Relaxed structures from a DFT study of interstitial W in MgAl2O4 (Fd-3m)

They can include metastable forms and reference structures, such as a clean host or a free molecule. Learned potentials proposed many of the starting structures, and made any amorphous part.

A periodic cell (Al24Mg12O48W, charge +6), relaxed in HSE06:
85
Lattice="-8.0847 -4.0424 4.0424 -4.0424 4.0424 8.0847 -4.0424 8.0847 -4.0424" pbc="T T T"
Al -3.969 6.045 -2.059
Al -5.986 8.05 -2.074
O -5.836 6.181 -1.905
O -9.874 3.921 -0.176
Al -2.027 1.97 -0.069
O -7.949 5.979 -0.058
O -4.06 6.13 -0.125
O -5.893 7.983 -0.115
Al -8.012 4.008 0.015
Al -5.928 6.037 -0.018
O -3.969 1.861 0.079
O -6.148 4.16 0.102
Mg -11.092 4.966 0.903
Mg -7.031 0.985 0.968
Mg -7.044 9.086 0.999
O -2.236 1.77 1.806
Al -7.948 6.09 1.824
O -3.931 -0.09 1.887
O -10.15 1.883 1.862
O -7.954 4.22 1.886
O -6.126 5.975 1.858
Al -4.084 1.971 1.985
Al -6.018 4.027 2.002
O -8.132 -0.153 2.083
O -5.966 2.091 2.137
O -4.114 3.884 2.13
O -9.953 6.123 2.113
O -12.162 3.962 2.153
O -8.201 7.93 2.152
Mg -8.972 2.927 2.929
Mg -4.967 7.039 3.007
Mg -5.268 -0.862 3.098
O -8.157 -1.927 3.923
O -9.959 -0.165 3.928
Al -8.109 -0.031 3.933
O -4.147 2.081 3.908
O -5.959 3.911 3.897
Al -6.072 2.034 4.033
Al -12.161 3.905 4.012
Al -4.085 3.989 4.013
W -9.938 5.977 4.016
O -8.117 6.168 3.984
O -10.039 7.957 3.96
Al -7.928 8.209 4.022
O -10.167 4.133 4.058
O -11.931 6.185 4.105
Al -11.895 8.249 4.145
O -6.085 8.193 4.088
O -7.89 10.03 4.11
O -8 1.843 4.185
O -6.275 0.124 4.253
Mg -11.068 0.951 5.047
Mg -6.957 4.954 5.137
O -6.164 1.936 5.947
O -3.862 4.111 5.891
O -11.917 4.173 5.862
O -10.13 5.935 5.914
O -7.911 8.178 5.877
Al -6.012 0.105 6.036
Al -8.058 2.022 6.03
O -12.096 8.004 5.978
Mg -11.73 9.976 5.95
Al -12.134 6.028 6.089
O -13.959 6.161 6.134
O -5.898 6.156 6.143
Al -14.145 8.036 6.052
O -9.95 2.073 6.187
Al -10.076 3.914 6.165
O -8.204 3.885 6.17
O -7.907 0.085 6.286
Mg -9.292 -1.192 6.831
Mg -5.016 3.024 7.058
Mg -9.016 7.151 7.086
O -12.138 6.189 7.912
O -8.106 1.979 8.04
O -9.951 3.855 7.987
Al -10.102 1.977 8.08
Al -8.045 4.052 8.064
O -6.167 4.115 8.14
Al -14.068 6.06 8.064
O -9.902 0.061 8.182
O -11.942 1.826 8.166
O -10.088 1.86 9.983
Al -12.094 1.981 10.078
Al -14.092 4.012 10.06

A periodic cell (Al24Mg12O48W, charge +5, atomic moments summing to 1 μB), relaxed in HSE06 with forces of up to 0.23 eV/Å left:
85
Lattice="-8.0847 -4.0424 4.0424 -4.0424 4.0424 8.0847 -4.0424 8.0847 -4.0424" pbc="T T T"
Al -3.971 6.042 -2.059
Al -5.973 8.055 -2.067
O -5.836 6.186 -1.908
O -9.876 3.926 -0.178
Al -2.025 1.971 -0.068
O -7.937 5.976 -0.07
O -4.073 6.108 -0.126
O -5.875 7.986 -0.123
Al -8.016 4.006 0.019
Al -5.935 6.036 -0.017
O -3.964 1.863 0.082
O -6.151 4.153 0.1
Mg -11.067 4.99 0.924
Mg -7.03 0.979 0.965
Mg -7.02 9.093 0.994
O -2.228 1.778 1.811
Al -7.98 6.098 1.829
O -3.928 -0.087 1.888
O -10.155 1.883 1.867
O -7.961 4.213 1.888
O -6.141 5.967 1.856
Al -4.081 1.975 1.984
Al -6.027 4.028 2.001
O -9.915 6.185 2.034
O -8.14 -0.155 2.08
O -5.963 2.092 2.132
O -4.118 3.887 2.128
O -8.164 7.957 2.129
O -12.149 3.961 2.156
Mg -9.016 2.958 2.958
Mg -4.995 7.035 3.015
Mg -5.261 -0.87 3.106
O -8.157 -1.927 3.923
O -9.962 -0.166 3.924
Al -8.112 -0.025 3.935
O -4.139 2.083 3.904
O -5.955 3.913 3.897
O -10.002 8.023 3.912
Al -6.075 2.035 4.031
Al -12.126 3.882 4.03
Al -4.072 3.989 4.014
W -9.929 5.976 4.021
O -8.103 6.19 3.97
Al -7.964 8.213 4.013
O -10.197 4.062 4.146
O -11.914 6.215 4.111
Al -11.828 8.246 4.137
O -6.102 8.198 4.097
O -7.888 10.04 4.113
O -6.277 0.14 4.229
O -8.008 1.849 4.175
Mg -11.065 0.951 5.05
Mg -6.975 4.96 5.124
O -6.163 1.928 5.932
O -3.864 4.11 5.896
O -11.973 4.153 5.884
O -7.923 8.179 5.882
Mg -11.729 9.977 5.944
Al -5.996 0.072 6.023
Al -8.058 2.017 6.026
O -10.157 5.86 5.987
Al -14.137 8.035 6.047
O -12.09 8.012 5.974
Al -10.085 3.931 6.133
Al -12.103 6.014 6.099
O -13.944 6.168 6.134
O -5.904 6.151 6.142
O -9.95 2.068 6.194
O -8.184 3.873 6.18
O -7.92 0.087 6.268
Mg -9.284 -1.193 6.856
Mg -5.024 3.016 7.055
Mg -9.046 7.121 7.064
O -12.15 6.19 7.928
O -8.102 1.968 8.041
O -9.947 3.843 7.987
Al -10.103 1.976 8.072
Al -8.049 4.05 8.058
O -6.162 4.115 8.148
Al -14.071 6.06 8.065
O -9.937 0.061 8.182
O -11.95 1.829 8.17
O -10.09 1.862 9.984
Al -12.096 1.98 10.08
Al -14.105 4.013 10.056

A periodic cell (Al24Mg12O48W, charge +4, atomic moments summing to 1.9 μB), relaxed in HSE06 with forces of up to 0.31 eV/Å left:
85
Lattice="-8.0847 -4.0424 4.0424 -4.0424 4.0424 8.0847 -4.0424 8.0847 -4.0424" pbc="T T T"
Al -4.102 6.189 -2.135
O -6 6.23 -1.909
O -4.186 6.109 -0.164
O -10.07 3.959 -0.124
O -5.975 8.008 -0.107
Al -1.995 2.011 -0.017
Al -8.187 4.04 -0.022
W -4.182 4.164 -0.019
Al -6.22 6.186 -0.008
O -3.983 2.109 0.091
O -6.131 4.152 0.137
O -8.032 5.937 0.088
Mg -7.095 1.069 0.97
Mg -11.157 5.096 0.989
Mg -7.108 9.111 1.037
O -3.948 0.17 1.896
O -10.299 1.933 1.863
O -2.171 2.053 1.889
O -8.036 4.156 1.905
O -6.257 5.951 1.903
Al -2.048 0.043 2.024
O -4.169 3.964 2.03
Al -8.159 6.062 2.01
O -8.25 -0.065 2.126
Al -4.096 1.996 2.086
O -5.97 2.143 2.13
O -12.287 3.991 2.136
Al -6.193 4.04 2.061
O -10.043 6.184 2.146
O -8.239 7.952 2.115
Mg -5.086 -0.996 3.005
Mg -9.178 3.01 3.026
Mg -5.103 7.069 3.003
O -8.254 -1.837 3.897
O -10.203 -0.037 3.915
O -4.152 2.161 3.928
O -5.9 3.897 3.87
O -10.049 7.976 3.908
Al -8.047 0.054 3.999
Al -6.072 2.005 4.034
Al -10.179 6.044 4.031
Al -8.147 8.128 3.964
O -7.986 1.947 4.145
Al -12.141 4.049 4.074
O -10.262 4.136 4.146
Al -4.056 4.066 4.078
O -8.241 6.191 4.072
O -6.253 8.212 4.116
O -8.051 10.005 4.119
O -6.201 0.109 4.166
O -12.022 5.905 4.206
Mg -6.935 4.973 4.91
Mg -11.128 9.093 5.071
O -8.168 0.138 5.915
Mg -10.317 0.435 5.859
O -6.216 1.922 5.941
O -3.966 4.19 5.937
O -10.298 5.935 5.946
O -12.077 4.139 5.96
O -8.039 8.221 6.001
Al -6.102 0.009 6.069
Al -8.075 2.114 6.059
Al -10.207 4.045 6.054
Al -12.157 6.074 6.093
O -14.082 6.22 6.147
O -9.954 2.234 6.195
O -8.185 4.128 6.187
O -6.098 6.233 6.166
Mg -8.492 6.266 6.229
O -12.29 7.996 6.164
Mg -5.105 3.067 7.057
Mg -9.009 -1.128 7.196
O -10.253 0.162 8.015
O -8.178 2.172 7.964
O -9.991 3.979 7.99
Al -14.201 6.097 8.04
O -12.302 6.205 7.976
Al -10.116 2.108 8.104
Al -8.112 4.012 8.107
O -12.063 1.935 8.194
O -6.219 4.226 8.197
O -10.244 1.924 9.966
Al -14.13 4.113 9.995
Al -10.134 0.026 10.116
Al -12.141 2.059 10.075

A periodic cell (Al24Mg12O48W, charge +3, atomic moments summing to 2.9 μB), relaxed in HSE06 with forces of up to 0.14 eV/Å left:
85
Lattice="-8.0847 -4.0424 4.0424 -4.0424 4.0424 8.0847 -4.0424 8.0847 -4.0424" pbc="T T T"
Al -4.064 6.014 -1.991
Al -6.054 8.02 -2.006
O -5.95 6.131 -1.904
Mg -9.707 6.23 -0.217
Al -8.007 4.027 -0.058
O -9.983 4.089 -0.146
O -4.125 6.14 -0.099
O -5.951 7.937 -0.103
Al -1.948 1.986 -0.033
Al -6.039 6.044 0.002
O -3.828 1.902 0.057
O -6.125 4.127 0.121
O -7.904 5.885 0.17
Mg -7.068 9.056 0.982
Mg -11.263 4.906 1.119
Mg -7.848 1.823 1.64
O -3.894 0.137 1.816
W -5.937 -0.015 1.913
O -10.024 1.894 1.902
O -2.025 1.877 1.87
O -7.917 3.962 1.917
O -6.144 5.928 1.947
Al -3.888 2.06 1.967
Al -5.98 4.073 2
Al -8.014 6.05 2.047
O -9.968 6.159 1.96
Al -10.06 8.092 2.047
O -8.063 -0.12 2.097
O -5.892 2.063 2.1
O -4.091 3.909 2.09
O -8.179 7.964 2.139
O -12.254 3.834 2.204
Mg -5.004 7.082 3.045
Mg -9.184 3.148 3.196
O -8.034 -1.925 3.883
O -9.92 -0.144 3.889
O -4.087 2.126 3.878
O -5.888 3.92 3.893
O -8.214 6.136 3.903
O -9.981 7.955 3.913
O -6.12 0.089 4.041
O -7.905 1.895 4.012
Al -3.977 4.027 3.996
Al -8.061 8.069 4.039
Al -8.083 -0.015 4.059
Al -5.961 2.066 4.061
Al -12.155 4.027 4.09
O -12.01 5.957 4.144
Al -10.117 6.082 4.082
O -10.269 4.219 4.188
O -6.161 8.174 4.155
O -7.927 10.003 4.191
Mg -11.07 0.985 5.008
Mg -7.021 5.061 4.999
Mg -11.112 9.094 5.044
O -7.913 0.115 5.896
O -6.12 1.892 5.895
O -3.874 4.135 5.906
Al -8.033 2.026 6.01
O -12.005 4.158 5.97
O -10.203 5.966 5.969
Al -14.107 8.023 5.999
Al -6.071 8.048 6.036
O -7.936 8.184 5.959
O -9.936 2.135 6.087
O -8.145 3.925 6.092
Al -10.102 4.077 6.074
Al -12.109 6.051 6.058
O -5.876 6.163 6.139
O -12.229 7.969 6.145
O -14.055 6.168 6.164
Mg -9.031 -1.014 7.047
Mg -4.979 2.993 7.04
Mg -9.067 7.044 7.09
Al -10.032 1.953 7.949
O -8.121 2.11 7.891
O -12.278 6.21 7.923
O -9.882 3.877 7.957
Al -7.939 4.027 7.958
Al -14.155 6.047 8.033
O -11.942 1.886 8.149
O -10.156 0.104 8.154
O -6.072 4.13 8.164
Al -12.127 1.947 10.023
O -10.166 1.947 9.954

A periodic cell (Al24Mg12O48W, charge +2, atomic moments summing to 1.9 μB), relaxed in HSE06 with forces of up to 0.24 eV/Å left:
85
Lattice="-8.0847 -4.0424 4.0424 -4.0424 4.0424 8.0847 -4.0424 8.0847 -4.0424" pbc="T T T"
Al -4.046 6.021 -2.002
Al -6.062 8.03 -2.013
O -5.937 6.132 -1.907
O -9.973 4.089 -0.151
Al -8.009 4.027 -0.057
O -4.114 6.142 -0.106
O -5.938 7.935 -0.105
Al -1.961 1.987 -0.025
Al -6.024 6.039 0
O -3.839 1.91 0.058
O -6.118 4.122 0.117
O -7.882 5.878 0.175
Mg -7.062 9.054 0.98
Mg -11.232 4.932 1.103
Mg -7.748 1.752 1.567
O -3.877 0.157 1.819
W -5.972 -0.016 1.949
O -10.045 1.898 1.887
O -2.031 1.883 1.876
O -7.914 3.965 1.907
O -6.135 5.922 1.944
Al -3.911 2.049 1.981
Al -5.974 4.056 2.011
Al -8.01 6.041 2.045
O -9.952 6.156 1.979
Al -10.064 8.093 2.032
O -8.134 -0.146 2.123
O -4.085 3.916 2.102
O -8.169 7.96 2.136
O -5.859 2.124 2.152
O -12.242 3.847 2.186
Mg -5.003 7.084 3.039
Mg -9.168 3.122 3.166
Mg -5.59 -1.783 3.725
O -8.059 -1.928 3.896
O -9.939 -0.143 3.904
O -4.082 2.13 3.904
O -5.891 3.931 3.914
O -8.201 6.135 3.905
O -9.973 7.953 3.909
O -7.919 1.898 4.036
Al -3.984 4.027 4.004
Al -8.056 8.069 4.033
Al -8.092 -0.015 4.069
O -6.146 0.116 4.111
Al -5.966 2.063 4.07
Al -12.141 4.027 4.075
O -12.002 5.955 4.133
Al -10.105 6.075 4.066
O -6.159 8.178 4.147
O -10.252 4.207 4.176
O -7.928 10.004 4.178
Mg -11.072 0.984 5.02
Mg -7.026 5.053 5.014
Mg -11.103 9.096 5.04
O -7.927 0.113 5.916
O -6.129 1.901 5.917
O -3.894 4.124 5.911
O -7.932 8.185 5.95
Al -8.04 2.025 6.023
O -12.003 4.161 5.957
O -10.201 5.965 5.956
Al -12.108 6.057 6.043
Al -14.119 8.04 5.993
Al -6.055 8.046 6.041
O -9.941 2.128 6.093
O -8.148 3.923 6.103
Al -10.095 4.067 6.081
O -5.897 6.154 6.149
O -12.225 7.975 6.138
O -14.052 6.175 6.155
Mg -9.043 -1.014 7.049
Mg -4.994 3.001 7.046
Mg -9.063 7.042 7.08
O -8.123 2.102 7.901
O -9.884 3.855 7.939
O -12.283 6.217 7.901
Al -10.047 1.964 7.973
Al -7.968 4.027 7.987
Al -14.153 6.055 8.029
O -10.167 0.096 8.147
O -11.97 1.882 8.143
O -6.083 4.131 8.168
O -10.217 1.888 9.921
Al -12.135 1.949 10.028

A periodic cell (Al24Mg12O48W, charge +1, atomic moments summing to 0.9 μB), relaxed in HSE06 with forces of up to 0.12 eV/Å left:
85
Lattice="-8.0847 -4.0424 4.0424 -4.0424 4.0424 8.0847 -4.0424 8.0847 -4.0424" pbc="T T T"
Al -4.089 6.008 -1.984
Al -6.08 8.043 -2.017
O -5.982 6.179 -1.904
O -9.995 4.087 -0.201
O -4.15 6.201 -0.117
O -5.95 7.987 -0.142
Al -2.063 1.95 0.049
Al -7.986 4.105 -0.008
O -3.97 1.873 0.121
Al -5.998 6.096 0.052
O -6.073 4.256 0.16
O -7.871 5.951 0.167
Mg -11.135 5.089 1.029
Mg -7.058 9.106 0.967
Mg -6.302 0.268 1.716
O -4.105 0.081 1.909
O -2.174 1.844 1.937
O -7.934 4.207 1.913
Al -4.057 2.036 2.027
Al -6.044 4.073 2.033
O -6.117 6.007 1.959
Al -8.013 6.089 2.04
O -9.953 6.207 2.049
O -10.284 1.702 2.092
O -5.96 2.136 2.143
O -12.233 3.891 2.076
O -4.142 3.924 2.149
O -8.163 8.007 2.122
O -8.283 -0.184 2.19
Mg -9.061 2.982 2.94
Mg -4.993 7.154 3.058
Mg -4.955 -1.167 3.165
O -8.239 -1.945 3.941
O -4.161 2.135 3.936
O -5.957 3.929 3.946
Al -10.082 6.041 3.939
O -8.2 6.173 3.888
O -9.999 7.976 3.87
O -10.071 -0.21 4.009
O -6.196 0.092 4.009
Al -6.086 2.044 4.031
Al -12.099 4.046 3.972
Al -4.056 4.04 4.034
O -10.204 4.132 4.035
O -12.007 5.97 4.044
Al -8.162 -0.028 4.078
O -7.997 1.876 4.147
Al -8.12 8.04 4.063
O -8.057 9.996 4.139
O -6.227 8 4.332
Mg -11.166 1.013 5.035
Mg -7.118 5.05 5.007
Mg -11.081 9.122 4.986
O -12.009 4.187 5.844
O -10.154 5.923 5.769
O -7.969 0.083 5.924
O -6.183 1.881 5.907
Al -12.064 6.11 5.911
Al -6.048 0.003 6.035
Al -8.109 2.009 6.025
Al -10.109 4.046 5.971
O -3.907 4.149 5.967
O -8.155 8.133 5.986
O -10.021 2.131 6.118
O -8.2 3.909 6.131
O -14.03 6.276 6.062
O -12.24 8.073 6.11
O -6.026 6.071 6.244
Al -6.334 7.919 6.206
Mg -9.133 -1 7.033
Mg -5.141 3.053 7.023
Mg -9.29 6.956 7.147
O -11.563 6.378 7.7
Al -14.46 6.358 7.835
O -8.211 2.116 7.921
O -10.01 3.917 7.918
Al -10.141 2.036 7.991
Al -8.109 4.02 8.026
O -10.217 0.16 8.159
O -12.042 1.886 8.208
O -6.23 4.098 8.226
W -12.578 5.313 8.8
Al -10.053 0.12 10.01
O -10.242 2.064 9.961
Al -12.212 1.967 10.111

A periodic cell (Al24Mg12O48W), relaxed in HSE06:
85
Lattice="-8.0847 -4.0424 4.0424 -4.0424 4.0424 8.0847 -4.0424 8.0847 -4.0424" pbc="T T T"
Al -3.98 6.119 -2.002
O -5.93 6.229 -1.996
O -4.186 6.191 -0.159
O -5.972 7.995 -0.175
O -10.01 3.965 -0.146
Al -8.058 4.056 -0.081
Al -6.058 6.052 -0.106
Al -2.041 2.072 -0.016
O -6.156 4.136 -0.038
O -7.975 5.976 0.016
O -3.95 1.903 0.105
Mg -7.128 1.049 0.978
Mg -11.122 5.079 0.956
Mg -7.053 9.116 0.965
O -6.113 5.92 1.715
O -7.946 4.164 1.775
O -3.93 0.104 1.878
O -2.136 1.905 1.862
Al -6.052 4.057 1.901
Al -8.051 6.071 1.927
O -10.045 6.351 1.94
Al -2.013 0.023 1.989
Al -10.082 0.075 2.041
O -10.166 2.018 1.966
Al -4.059 2.028 1.978
O -8.177 -0.08 2.148
O -5.965 2.15 2.061
O -4.141 3.926 2.08
O -12.22 3.987 2.119
O -8.194 8.048 2.104
Mg -5.088 -0.982 3.002
Mg -9.054 3.199 3.08
Mg -5.3 6.962 3.124
Al -10.417 6.414 3.73
O -7.391 6.357 3.706
O -10.062 8.213 3.781
O -8.202 -1.87 3.936
O -9.997 -0.078 3.947
Al -6.102 2.072 3.935
O -4.157 2.129 3.878
O -5.94 3.934 3.855
Al -8.1 0.039 4.029
Al -4.062 4.039 3.982
O -6.171 0.207 4.095
O -8.005 1.927 4.145
Al -12.171 4.013 4.077
O -12.099 5.976 4.132
Al -8.022 8.116 4.087
O -6.08 8.335 4.224
O -7.9 10.003 4.207
O -10.329 3.91 4.376
W -8.589 5.394 4.71
Mg -11.165 1.049 4.997
Mg -11.154 9.155 5.069
Mg -6.375 4.397 5.7
O -7.974 0.153 5.94
Al -6.017 0.163 5.944
O -6.201 2.099 5.887
O -4.094 4.148 5.95
O -12.242 4.103 6.002
O -7.923 8.297 5.994
Al -8.181 2.01 6.054
Al -12.18 6.02 6.1
O -12.249 7.956 6.115
Al -10.397 3.893 6.215
O -8.291 3.88 6.225
O -10.331 5.736 6.183
O -14.084 6.199 6.178
O -5.928 6.22 6.197
O -10.079 2.039 6.26
Mg -9.054 7.009 6.929
Mg -9.181 -0.959 7.018
Mg -4.976 2.901 7.187
O -8.244 2.127 7.982
O -12.261 6.222 7.966
Al -10.15 1.974 8.136
O -10.076 3.848 8.065
Al -8.166 4.043 8.104
O -6.196 4.162 8.055
Al -14.107 6.118 8.139
O -10.271 0.08 8.226
O -12.06 1.896 8.207
O -10.259 1.869 10.025
Al -10.136 -0.024 10.109
Al -12.14 2.066 10.113

A periodic cell (Al24Mg12O48W, charge -1, atomic moments summing to 0.8 μB), relaxed in HSE06 with forces of up to 0.32 eV/Å left:
85
Lattice="-8.0847 -4.0424 4.0424 -4.0424 4.0424 8.0847 -4.0424 8.0847 -4.0424" pbc="T T T"
Al -4.106 5.999 -1.989
Al -6.096 8.04 -2.012
O -6.012 6.175 -1.908
O -10.192 4.232 -0.332
O -4.204 6.185 -0.117
O -5.983 7.971 -0.139
Al -2.028 1.97 0.049
Al -6.067 6.08 0.048
O -3.946 1.876 0.126
Al -8.057 3.935 0.099
O -6.111 4.265 0.197
O -7.955 5.922 0.161
Mg -11.168 5.097 1.045
Mg -7.11 9.073 0.951
Mg -6.453 0.616 1.348
O -4.041 0.095 1.898
O -2.144 1.858 1.939
Al -4.019 2.056 2.04
O -7.912 4.229 2.006
O -6.146 6.042 1.965
Al -8.05 6.08 2.046
Al -10.092 8.075 2.001
O -12.257 3.89 2.094
O -4.114 3.961 2.139
Al -6.031 4.106 2.055
O -9.989 6.189 2.089
O -8.182 7.99 2.143
O -8.144 -0.168 2.18
O -10.356 1.669 2.176
O -5.872 2.186 2.214
Mg -9.062 2.944 2.907
Mg -5.017 -1.126 3.1
Mg -5.034 7.214 3.08
O -8.224 -1.92 3.943
O -4.132 2.165 3.933
O -8.245 6.165 3.907
O -10.027 7.963 3.886
O -10.04 -0.202 4.006
Al -8.102 -0.021 4.045
Al -6.043 2.047 4.047
Al -12.111 4.018 3.986
O -5.928 3.963 3.953
O -10.198 4.1 4.018
Al -4.041 4.08 4.022
Al -10.124 6.026 3.977
O -6.145 0.099 4.107
O -7.952 1.879 4.136
O -12.031 5.92 4.107
Al -8.138 8.037 4.085
O -8.066 10.003 4.132
O -6.312 7.916 4.389
Mg -11.148 1.038 5.003
Mg -7.089 5.094 4.997
Mg -11.105 9.043 5.059
O -11.964 4.066 5.829
O -10.174 5.87 5.792
O -7.96 0.078 5.925
O -6.154 1.889 5.919
Al -10.063 4.012 5.936
O -3.963 4.215 5.898
O -14.209 6.387 5.883
Al -8.063 1.994 6.018
O -8.218 8.118 6.016
O -9.953 2.108 6.078
O -8.127 3.895 6.107
Al -12.133 5.965 6.121
O -12.208 7.921 6.224
Al -6.369 7.922 6.221
O -6 6.096 6.258
Mg -5.117 3.082 7.006
Mg -9.1 -1.021 7.068
Mg -9.37 6.914 7.204
Al -14.481 6.484 7.669
O -9.892 3.851 7.84
O -8.139 2.083 7.92
Al -10.101 2.036 7.961
Al -8.047 3.997 8.015
O -11.159 6.123 8.002
O -10.19 0.194 8.105
O -12.014 1.935 8.159
O -6.19 4.119 8.223
W -12.779 5.428 8.716
O -10.189 2.032 9.877
Al -10.056 0.153 9.958
Al -12.162 2.025 10.084

A periodic cell (Al24Mg12O48W, charge -2), relaxed in HSE06:
85
Lattice="-8.0847 -4.0424 4.0424 -4.0424 4.0424 8.0847 -4.0424 8.0847 -4.0424" pbc="T T T"
Al -4.062 5.981 -2.034
O -6.006 6.102 -1.963
Al -6.081 8.044 -2.038
O -4.224 5.91 -0.182
O -6.013 7.908 -0.187
O -10.007 3.919 -0.08
Al -1.948 2.014 -0.013
Al -8.109 4 0.013
Al -6.077 5.981 -0.018
O -6.21 4.067 0.132
O -7.98 5.906 0.096
O -3.759 2.345 0.274
Mg -3.311 4.334 0.729
Mg -7.02 9.059 1.02
Mg -7.113 1.112 1.08
Mg -11.108 5.017 1.065
O -3.892 0.107 1.927
O -10.213 1.866 1.872
O -8.021 4.099 1.937
O -6.214 5.909 1.915
O -2.086 1.866 1.957
Al -8.097 6.034 2.007
O -8.116 -0.166 2.059
Al -4.058 2.013 2.089
O -12.314 3.866 2.074
Al -6.122 3.999 2.094
O -9.967 6.201 2.069
O -8.165 7.961 2.121
O -5.959 2.124 2.205
O -4.286 3.885 2.288
Mg -5.041 -1.062 2.977
Mg -4.934 7.029 2.955
Mg -9.176 2.986 3.153
O -9.835 -0.153 3.8
O -10.474 4.286 3.814
O -8.128 -1.965 3.923
Al -12.29 4.323 3.881
O -8.234 6.146 3.901
O -9.982 7.988 3.893
Al -7.991 -0.058 3.974
O -7.898 1.805 4.028
O -4.162 2.075 3.997
O -6.023 3.876 4.009
Al -10.175 6.101 3.966
O -12.124 6.167 4.046
Al -8.073 8.043 4.02
O -6.083 0.074 4.111
Al -6.066 1.986 4.069
Al -4.112 3.979 4.135
O -6.15 8.141 4.109
O -7.99 9.948 4.148
Mg -6.997 5.158 5.009
Mg -11.186 9.046 4.983
W -10.78 2.678 5.403
O -12.36 4.288 5.697
O -7.845 0.024 5.861
Al -8.314 1.906 5.918
O -6.218 1.901 5.943
O -10.298 6.044 5.865
O -7.955 8.108 5.92
Al -6.028 0.008 6.017
O -3.974 4.116 6.046
Al -12.203 6.101 5.995
O -10.055 0.946 6.119
O -14.101 6.201 6.204
O -5.88 6.168 6.171
O -12.276 7.988 6.188
Al -9.717 4.365 6.443
O -7.954 4.483 6.445
Mg -9.239 -0.773 6.93
Mg -5.109 2.981 7.087
Mg -9.112 6.989 7.066
Al -10.253 1.893 7.854
O -8.277 2.126 7.895
O -12.269 6.146 7.935
Al -14.164 6.034 8.073
Al -7.999 3.983 8.165
O -6.154 4.151 8.238
O -9.701 4.541 8.195
O -10.31 0.018 8.327
O -12.146 1.799 8.271
O -10.227 1.903 9.948
Al -14.076 4.001 10.049
Al -10.153 0.006 10.143
Al -12.101 1.986 10.102

A periodic cell (Al24Mg12O48W, charge -3, atomic moments summing to 0.9 μB), relaxed in HSE06 with forces of up to 0.19 eV/Å left:
85
Lattice="-8.0847 -4.0424 4.0424 -4.0424 4.0424 8.0847 -4.0424 8.0847 -4.0424" pbc="T T T"
Al -6.075 8.055 -2.023
O -5.905 6.173 -1.93
Al -3.861 6.265 -1.902
O -3.849 4.395 -1.835
O -9.981 3.974 -0.073
Al -8.048 3.973 -0.066
O -4.039 6.356 -0.135
O -6.009 7.97 -0.134
Al -2.084 1.992 0.019
O -6.172 4.013 -0.022
O -7.872 5.883 0.045
Al -5.971 6.022 -0.043
O -3.988 1.888 0.126
Mg -7.184 1.021 1.048
Mg -11.145 5.059 0.979
Mg -7.242 8.945 1.221
O -5.557 5.6 1.659
O -7.879 4.018 1.772
O -9.851 6.202 1.845
O -3.98 0.033 1.932
O -2.137 1.845 1.915
Al -5.928 3.895 1.891
Al -8.083 5.811 1.936
O -10.082 2.021 1.999
Al -4.028 1.912 2.072
O -5.939 2.031 2.125
O -3.977 3.725 2.136
O -8.217 -0.13 2.214
Al -10.1 0.089 2.15
O -12.248 4.09 2.195
O -7.133 7.283 2.209
Al -10.243 7.958 2.177
O -8.88 9.077 2.367
Mg -5.15 6.971 2.913
Mg -9.068 3.286 3.142
Mg -5.117 -1.022 3.154
O -5.832 3.89 3.758
O -7.843 5.479 3.789
Al -7.526 7.193 3.926
O -8.253 -1.911 3.957
O -10.03 -0.125 4.013
O -4.148 2.032 3.969
Al -4.03 3.969 4.019
Al -8.142 0.037 4.08
O -8.119 1.917 4.107
Al -6.091 2.048 4.063
Al -12.192 4.168 4.072
O -6.243 0.184 4.229
O -10.309 4.338 4.211
O -12.17 6.027 4.249
O -6.002 8.14 4.345
Al -10.226 6.392 4.417
W -9.162 8.683 4.407
O -7.879 10.373 4.373
Mg -11.29 1.022 5.053
Mg -11.44 9.125 5.105
Mg -6.898 4.59 5.232
O -6.529 2.617 5.751
O -8.05 0.174 5.967
Al -8.236 2.119 6.044
O -12.166 4.147 5.964
O -4.005 4.151 5.97
Al -10.281 4.063 6.119
Al -12.301 6.022 6.132
O -10.14 2.144 6.178
O -10.454 5.867 6.206
O -6.036 6.147 6.199
O -12.406 7.929 6.202
O -8.458 4.043 6.254
O -14.172 6.148 6.267
Mg -9.092 7.046 6.885
Mg -5.12 2.902 7.023
Mg -9.185 -0.99 7.083
O -8.372 2.184 7.968
O -12.334 6.142 8
Al -10.227 2.043 8.12
O -10.155 3.902 8.061
Al -8.205 4.057 8.106
O -12.086 1.886 8.217
O -6.241 4.13 8.189
Al -14.177 6.085 8.176
O -10.257 0.118 8.25
O -10.283 1.911 10.062
Al -12.206 2.016 10.123
Al -10.216 -0.02 10.18
